Ge2SnSiO8 (Immm) (-0.8% biaxial strain in the (010) plane) was studied in rigid-ion Morse (force field), where its mean atomic volume equals 9.7 Å³/atom.
Within PBE+D3(BJ), LaYTe6 (Amm2) is found to have a theoretical energy band gap of 0.00 eV.
CsO3Cl (R3m) (+1.5% biaxial strain in the (11-20) plane) was studied in DFT (PBE), where its mean atomic volume equals 22.0 Å³/atom. Experiment gives unstrained CsO3Cl (R3m) a volume of 19.67 Å³/atom (298 K, diffraction).
TiTaNbRu3 (Pmm2) (-2.25% biaxial strain in the (001) plane) was studied in DFT (PBEsol), where its largest Ta–ligand distance in the first coordination shell equals 3.353 Å and its lattice strain Δd/d0 of the (001) planes equals 2.650 %.